Y4TiO4Se4 (C2/m): theory against experiment

### Band gap
| source | value | notes |
|---|---|---|
| experiment | 0.32 eV | polycrystal, transport gap |
| HSE06 hybrid DFT | 1.19 eV | calculated |
| r2SCAN meta-GGA | 0.64 eV | calculated |